How well do first-principles methods describe YNiGa2 (Cmcm)?

Volume: calculated: r2SCAN+rVV10 16.94 Å³/atom; HSE06 17.18 Å³/atom; vdW-DF3-opt2 16.91 Å³/atom; r²SCAN 17.13 Å³/atom; HISS 16.99 Å³/atom; LDA 16.15 Å³/atom; MACE-MPA-0 (machine-learned potential) 17.41 Å³/atom; PBE 17.48 Å³/atom; PBEsol 16.68 Å³/atom; PET-OMat-S (machine-learned potential) 17.43 Å³/atom | experiment: 17.18 Å³/atom (diffraction)